Task: estimate the PBE+D3 result for Mg3Al2Si3O12 (Ia-3d).
Answer: elastic constant C33 285 GPa, elastic constant C44 88.3 GPa and elastic constant C66 88.3 GPa
In the lab, it shows a C44 of 91.6 GPa (garnet, Brillouin scattering).

Q: What does HSEsol give for perovskite BaSnO3?
A: The elastic constant C33 is 319 GPa, the elastic constant C44 is 107 GPa and the elastic constant C66 is 107 GPa.

Q: What does BLYP give for rock-salt HfN (Fm-3m)?
A: The elastic constant C33 is 512 GPa, the elastic constant C44 is 107 GPa and the elastic constant C66 is 107 GPa.
In the lab, HfN (Fm-3m) shows a C44 of 150 GPa (295 K, neutron scattering).

Task: estimate the r²SCAN+U result for Mn2Al3Si3O11(OH)3 (P2_1/m).
Answer: elastic constant C33 282 GPa, elastic constant C44 68.0 GPa and elastic constant C66 93.0 GPa

Task: estimate the rVV10 result for rock-salt SrTe (Fm-3m).
Answer: elastic constant C33 82.0 GPa, elastic constant C44 14.7 GPa and elastic constant C66 14.7 GPa

Q: What does r²SCANh give for hausmannite (Mn3O4)?
A: The elastic constant C33 is 174 GPa, the elastic constant C44 is 54.9 GPa and the elastic constant C66 is 26.4 GPa.

Task: estimate the SCAN result for alpha-BeO.
Answer: elastic constant C33 505 GPa, elastic constant C44 149 GPa and elastic constant C66 169 GPa
Experimentally, it has a C33 of 494 GPa (bromellite, 298 K), a C44 of 148 GPa (bromellite) and a C66 of 167 GPa (from X-ray data).

Task: estimate the DFT-PBEsol result for chalcopyrite CuGaS2 (I-42d).
Answer: elastic constant C33 120 GPa, elastic constant C44 52.7 GPa and elastic constant C66 53.3 GPa